When a nanosheet of ZrSn2Se5S is calculated with rSCAN (remark: doubtful: it includes the strain energy of another functional's geometry), the formation energy from the elements is -0.79 eV atom⁻¹.

When the (110) surface of MgNi2Sn [Fm-3m] (8.7 Å film) is calculated with MACE-MPA-0 (machine-learned potential), the surface formation energy is 1.00 J m-2.

When the (11-20) GaAlPSb surface [R3m, No. 160] (6.2 Å slab) is calculated with DFT (PBE), the surface formation energy is 0.54 J m-2.

We ran DFT (PBEsol) on the (100) tetragonal HfO2 surface (5.3 Å slab) and found that its electron affinity (EA) is 2.13 eV. As measured, HfO2 (phase not stated) has an electron affinity of 2.5 eV.

When a Cl-on-B substitution in MgBC [P-6m2, No. 187] (with 12.5% chlorine) is calculated with DFT (PBEsol), the DOS within ~0.4 eV of EF is 0.271 states/eV per atom.

When a Si-on-As substitution (next to 2 Ga and 2 In) in In3GaAs3Bi [Amm2, No. 38] (on 1 of 12 sublattice sites) is calculated with r2SCAN meta-GGA, the a is 4.286 angstrom, the lattice parameter b is 8.751 angstrom, the c-axis length is 12.45 angstrom, the average bond length at the dopant site (4 nearest neighbors) is 2.549 angstrom and the lattice volume change on a per-atom basis is -0.740 %.

We ran PBE+D3(BJ) on GaSe [P-6m2] and found that its a is 3.781 angstrom and its c-axis length is 15.89 angstrom. As measured, it has a = 3.749, c = 15.907 Å (epsilon-GaSe, hexagonal layered, powder X-ray diffraction).

We ran HSE03 on the (111) Cu2O surface [Pn-3m, No. 224] (5.0 Å slab) and found that its valence band maximum below the vacuum level is 5.94 eV. Measurements on it find an ionisation energy of 5.54 eV (cuprite, simple cubic, (111) face, 300 K, photoemission with 6 eV laser light).

When HfZr2CN2 [P-3m1, No. 164] is calculated with vdW-DF-C09, the DOS within ~0.4 eV of EF is 0.288 states/eV per atom.

When the (110) Pb3SeTe2 surface [I4/mmm, No. 139] (6.3 Å slab) is calculated with PBE+rVV10L (remark: doubtful: it includes the strain energy of another functional's geometry), the surface formation energy is 0.25 J m-2.

When Hf6Al2CN [C2/m] is calculated with r2SCAN meta-GGA, the DOS within ~0.4 eV of EF is 0.479 states/eV per atom and the mixing energy relative to Hf3AlN and Hf3AlC in the Cmcm structure is 0.737 meV atom⁻¹.

When HfZrTi2Si4Ge4 [P2, No. 3] is calculated with r2SCAN meta-GGA, the formation energy from the elements is -0.44 eV atom⁻¹.